Simulation summary

Within MACE-MPA-0+D3(BJ) (machine-learned potential), Zn2SnSiO6 (space group No. 146) (+2% (0001) biaxial strain) is found to have an average volume per atom of 10.6 Å³ per atom.

Within MACE-MPA-0 (machine-learned potential), Hf6ZrTaN8 (space group No. 42) (+1% (100) biaxial strain) is found to have an average volume per atom of 11.7 Å³ per atom.

CuPt-ordered InAlP2 (space group No. 160) (external pressure of 1 GPa) was studied in MACE-MPA-0 (machine-learned potential), where its average volume per atom equals 23.3 Å³ per atom.

KW2Se4 (space group No. 227) (external pressure of 3 GPa) was studied in DFT (PBEsol), where its average volume per atom equals 24.5 Å³ per atom.

Within PET-OMAD-S+D3(BJ) (machine-learned potential), BeCl2 (space group No. 164) is found to have an average volume per atom of 16.6 Å³ per atom. Measurements on BeCl2 (Ibam) find a volume of 22.58 Å³/atom (diffraction).

CuZn2InSe4 (space group I-42m) (at 1 GPa) was studied in DFT (PBE), where its average volume per atom equals 24.0 Å³ per atom.

Ba3Sc2O6 (space group I4/mmm) was studied in MACE-MPA-0 (machine-learned potential), where its average volume per atom equals 17.3 Å³ per atom.

Within rVV10, AlB3N4 (space group No. 12) is found to have an average volume per atom of 9.3 Å³ per atom.

La2YTi3O9 (space group P-3m1) was studied in MACE-MPA-0 (machine-learned potential), where its average volume per atom equals 12.2 Å³ per atom.

Sc2NiSe4 (space group No. 227) was studied in DFT (PBE) (remark: not the ground state), where its average volume per atom equals 23.1 Å³ per atom.

Within DFT (PBEsol), NiAgCuIn (space group Pmmm) is found to have an average volume per atom of 14.5 Å³ per atom.

Bi2CuSn (space group C2/m) (at 0.5 GPa) was studied in DFT (PBE), where its average volume per atom equals 26.9 Å³ per atom.

Within PET-OMat-S (machine-learned potential), CoMoSi2 (space group No. 123) is found to have an average volume per atom of 12.5 Å³ per atom.

Within rigid-ion Morse (force field), Zn2Sn3O8 (space group No. 12) (external pressure of 1.5 GPa) is found to have an average volume per atom of 12.1 Å³ per atom.

Within DFT (PBE), HfW2MoN4 (space group No. 164) (-1.5% (10-10) biaxial strain) is found to have an average volume per atom of 10.4 Å³ per atom.

Within rev-vdW-DF2, Ti2Sn2S5Se3 (space group No. 6) is found to have an average volume per atom of 22.3 Å³ per atom.